Computed values

crystal  space group  functional  cell volume per atom [Å^3/atom]  experimental value
C10H5ClO3  P-1, #2  r²SCAN+rVV10  10.5  volume 10.95 Å³/atom (100 K, diffraction)